Computed values

When calcium iron vanadium oxide (Ca4Fe5VO14) (space group Pma2) is calculated with DFT (r2SCAN), the largest atomic moment is 3.57 μB, the magnetisation is 0.00 T and the lead of parallel spins over the best other order is -237 meV per magnetic atom. When BiIr2O7 (space group Imma) is calculated with r2SCAN+rVV10, the formation energy is -0.90 eV per atom. We ran r2SCAN+U on francium nickel iron oxide (Fr2NiFeO4) (space group R-3) and found that its density is 6.85 g/cm³ and its energy above competing phases is 41 meV/atom. We ran the learned potential PET-MAD, at its own relaxed structure and not DFT's on the Ir-Zn compound IrZn4 (space group P21/m) and found that its volume in a learned potential, at its own relaxed structure is 13.77 Å³ per atom, its formation energy in a learned potential, at its own relaxed structures is -0.239 eV per atom and its energy above rivals in a learned potential, at its own relaxed structures is 39 meV per atom. We ran r2SCAN+U on CoGaNbO6 (space group P42nm) and found that its magnetic moment is 0.00 μB per atom. When lanthanum cobalt nitride (La2CoN2) (space group I4/mmm) is calculated with DFT (r2SCAN), the density is 7.03 g/cm³, the cohesive energy is 5.60 eV/atom and the states at Fermi level is 0.336 per eV per atom. When niobium manganese carbide (Nb3Mn20C6) (space group Fm-3m) (double counting: fixed, bands: pbesol, kelvin: 600) is calculated with PBEsol+DMFT at 600 K with a fixed double counting, the magnetic ions' share of the states at the poorer edge of the gap by DMFT, taken as 0 if there is no gap or a wide band sets it is 0.00 %. We ran r2SCAN+rVV10 on aluminum tin antimonide (AlSn3Sb3) (space group P3m1) and found that its density is 6.10 g/cm³, its energy above competing phases is 17 meV/atom, its cohesive energy is 3.28 eV/atom and its states at Fermi level is 0.27 per eV per atom. We ran hybrid DFT (HSE06) on zirconium tin sulfide (ZrSn2S4) (space group C2/m) and found that its calculated band gap is 0.61 eV. We ran r2SCAN+U on strontium nickel oxide (Sr3NiO5) (space group Immm) (remark: the magnetic order is undecided) and found that its largest atomic moment is 0.52 μB, its magnetisation is 0.00 T, its size of the spin polarisation at Fermi level is 96 % and its lead of parallel spins over the best other order is 2 meV per magnetic atom. When YThCoC2 (space group I4mm) is calculated with DFT (r2SCAN), the shear modulus is 66 GPa and the Young's modulus is 167 GPa. When magnesium zinc oxide (MgZn2O3) (space group P21) is calculated with DFT (r2SCAN), the calculated band gap is 2.13 eV. Measurements on MgZn2O3 (alloy, P63mc) find a band gap of 3.99 eV (film, optical transmission).